Calculated properties

r²SCAN gives Fe2Ru5Si in Pbam (remark: not the ground state) a volume per atom of 13 Å³ per atom.

r²SCAN predicts that Sr5Ga5Sn in P-6m2 has a volume per atom of 28 Å³ per atom.

HSE predicts that MnFe3Co3Pt in P4mm ((001)-plane biaxial strain: -2%) (remark: not the ground state; doubtful) has a volume per atom of 13 Å³ per atom.

r²SCAN predicts that RuRh3Al4 in P4/mmm has a volume per atom of 13 Å³ per atom.

MACE-MPA-0 (machine-learned potential) predicts that Bi2TeO6 in Cmce has a volume per atom of 14 Å³ per atom.

MACE-MPA-0 (machine-learned potential) predicts that Ru2Co3Pd2 in C2/m has a volume per atom of 13 Å³ per atom.

r²SCAN gives NbAu2 in P6/mmm a volume per atom of 17 Å³ per atom. In experiments on it, the volume is 16.69 Å³/atom (diffraction).

r²SCANh gives Mg4Sn3S7 in Imm2 (at 2 GPa) a volume per atom of 20 Å³ per atom.

MACE-MPA-0 (machine-learned potential) predicts that AuAgIn2 in P3m1 (at 3 GPa) (remark: doubtful: it relaxed to a cell whose proportions differ from the given one's by over 8%) has a volume per atom of 21 Å³ per atom.

r²SCAN+rVV10 predicts that WSn2S5Se in Cm has a volume per atom of 23 Å³ per atom.

HSE06+D3(BJ) gives C6H10O3 in P32 (at 8 GPa) a volume per atom of 6 Å³ per atom. Measurements on C6H10O3 (P32) at ambient pressure find a volume of 8.81 Å³/atom (180 K, diffraction).

GGA-PBEsol gives SrPbGe2O6 in Fm-3m a volume per atom of 11 Å³ per atom.

GGA-PBEsol gives YHf2N3 in I4/mmm a volume per atom of 12 Å³ per atom.

r²SCAN+D3(BJ) gives ZrMo2Se8 in C2/m a volume per atom of 25 Å³ per atom.

optB86b-vdW predicts that O1-nickel dioxide in P-3m1 (+3% strain applied along the [0001] axis) (remark: doubtful: it relaxed to a cell whose proportions differ from the given one's by over 8%) has a volume per atom of 10 Å³ per atom.

GGA-PBEsol gives Sr6AlGaO2 in I4/mmm a volume per atom of 26 Å³ per atom.